Simulation summary

With DFT (r2SCAN), we obtain for Re replacing Mo (ReMo) (site 2 of 2) in a sheet of Mo₂WNb₂S₁₀ (1-in-4 replacement) a workfunction of 6.0 eV.
Calculations on the (10-10) In₃AgIr₂Y₃ surface [#189] (19.7 Å thin film) with DFT (r2SCAN) yield a mean nearest-neighbor separation of 2.833 angstrom, a film thickness (nucleus to nucleus) of 18.41 angstrom and a shortest interatomic distance of 2.726 angstrom.
With DFT (r2SCAN), we obtain for the (100) surface of Nb8Mo [I4/mmm] (9.8 Å film) a workfunction of 3.6 eV.
Calculations on Pb replacing Ga (PbGa) (next to 12 Ga) in Ga₇Hf [#225] (1-in-28 replacement) with WC yield an electronic DOS in a window of about ±0.4 eV centered on the Fermi energy of 0.469 states/eV per atom.
With DFT (r2SCAN), we obtain for Nb₉TaZr [#8] a mass density of 9.107 g/cm^3, a mean nearest-neighbor separation of 2.802 angstrom, a unit-cell edge length a of 13.57 angstrom, a length of lattice vector b of 4.745 angstrom, a unit-cell edge length c of 7.179 angstrom and a lattice angle β of the conventional cell of 119.1 °.
Calculations on IrBa₂O₄ [#123] with hybrid DFT (HSE06) (remark: not the ground state) yield a computed max. energy gap near EF of 1.687 eV, a computed energy gap between occupied and unoccupied states of 1.687 eV and a maximum atom-resolved spin moment of 1.425 Bohr magnetons. In the lab, IrBa2O4 (I4/mmm) shows a band gap of 0.11 eV (film, 295 K, optical absorption edge) and an ordered moment of 0.34 μB (for Ir, muon spin rotation).
With r²SCAN+rVV10, we obtain for Hf replacing Ti (HfTi) (next to 4 Co, 4 Mo and 6 Ti) in Co₃MoTi₄ [#123] (1-in-16 replacement) an electronic DOS in a window of about ±0.4 eV centered on the Fermi energy of 0.947 states/eV per atom.
Calculations on Ge substituting for Si in Cu2HgSiSe4 [Pmn21] (1 in 4) with GAM yield a substitution energy E_sub of 0.2 eV.